Task: estimate the PBEsol+DMFT result for BaCaMnO₄ (I4mm, #107).
Answer: largest screened d-shell local moment in the paramagnetic phase 2.928 Bohr magnetons and largest instantaneous d-shell magnetic moment 3.134 Bohr magnetons

Task: estimate the DFT-r2SCAN result for Sc₄BiSe₃ (Fmmm, #69).
Answer: DOS near EF (about ±0.4 eV) 0.580 states/eV per atom

Task: estimate the DFT-PBEsol result for MgTaCo4Ga2 (P4/mmm).
Answer: magnetic moment 0.13 μ_B/atom

Task: estimate the DFT-PBEsol result for SiGe₃N₄O₂ (P1, #1) (remark: doubtful: two programs disagree under PBEsol).
Answer: heat of formation -0.94 eV atom⁻¹

Task: estimate the DFT-r2SCAN result for Ba₂CdO₃ (Pnma, #62).
Answer: average volume per atom 18.2 Å³ per atom

Task: estimate the DFT-HSE06 result for La2PdZnO6 (R-3).
Answer: average volume per atom 12.3 Å³ per atom

Q: What does PET-OMat-S (machine-learned potential) give for cobalt monogermanide (CoGe) (P6/mmm, #191)?
A: The C44 is 84.91 GPa, the Poisson's ratio from the Hill-averaged bulk and shear moduli is 0.253, the polycrystalline longitudinal elastic wave velocity vl is 6.004 km s⁻¹, the vt (polycrystal) is 3.451 km s⁻¹ and the θD^el is 474.3 K.
When CoGe (P213) is measured, the Debye temperature is 403 K (calorimetric, T^3 term of the low-temperature heat capacity).

Task: estimate the DFT-r2SCAN result for cubic Laves phase PuRu₂ (remark: doubtful).
Answer: lowest zone-center optical phonon frequency (negative if imaginary) 85.03 cm⁻¹

Q: What does DFT-HSE06 give for C₄H₇BrINTe₂ (Cc, #9) (P = 3 GPa)?
A: The lattice constant a is 16.78 Å, the lattice constant b is 5.906 Å, the c lattice constant is 12.13 Å, the mass density is 3.892 g cm⁻³, the mean NN distance is 1.456 Å and the shortest bond length from I to its first coordination sphere is 2.732 Å.

Q: What does HSE06+BSE give for NiPbH₆ (R3̄m, #166)?
A: The n(589 nm) with excitonic effects is 3.342.

Q: What does PET-OMAD-S (machine-learned potential) give for MgAg₂SiTe₄ (I4̄2m, #121)?
A: The lowest zone-center optical phonon frequency (negative if imaginary) is 33.32 cm⁻¹.

Task: estimate the HSE12s result for Y2CI2 (P-3m1).
Answer: calculated band-gap energy 1.16 eV